Computed values

[DFT-HSE06] SiC (space group P-6m2), +0.5% uniaxial strain along [11-20]: calculated energy gap = 2.59 eV [observed: unstrained SiC (hexagonal, P63mc): band gap 3.26 eV]
[DFT-PBEsol] delafossite ScCuO2 (space group R-3m): calculated energy gap = 2.19 eV [observed: optical gap 3.88 eV (3-layer polytype, powder, UV-vis absorption spectra)]
[AM05] TaRu3Co2 (space group P-6m2): total magnetic moment per atom = 0.34 μB per atom
[DFT-PBEsol] indium(III) phosphide (InP) (space group I4/m), P = 2 GPa: softest optical mode frequency at q = 0 (negative if unstable) = 42.54 cm^-1
[OFR2] Mg4TaVAs6 (space group Cm) (remark: doubtful: it includes the strain energy of another functional's geometry): E_form = -0.29 eV per atom
[r²SCAN+D3(BJ)] As2S2Se (space group R-3m): E_form = -0.09 eV per atom
[rMS-RPBEl] PdAgNiSn2 (space group P3m1): E_form = -0.26 eV per atom
[DFT-HSE06] Fe2CoSn3 (space group Cmmm): D(E) averaged from about 0.2 eV below to about 0.2 eV above EF = 0.328 states/eV per atom, spin polarisation in the vicinity of the Fermi level = 4.12 %, maximum local spin moment = 3.076 μB
[PET-OMat-S (machine-learned potential)] Hg7S2Se2Te3 (space group R3m): softest optical mode frequency at q = 0 (negative if unstable) = 12.86 cm^-1
[OFR2] Be3CdZn2Se6 (space group P3m1): directional harmonic mean hole mass ⟨1/mh*⟩⁻¹ = 0.493 m_0
[MACE-MPA-0 (machine-learned potential)] Ca3IrC4 (space group C2/m) (remark: without LO-TO splitting): highest optical phonon frequency at Γ = 1628 cm^-1
[DFT-PBEsol] Sr2ZnIn3 (space group Cm), on the lattice of Sr2MgIn3: D(E) averaged from about 0.2 eV below to about 0.2 eV above EF = 0.383 states/eV per atom, Drude plasma energy ħω_p averaged over directions = 3.155 eV, product of resistivity and electron mean free path, averaged over directions = 27.51 10⁻¹⁶ Ω m²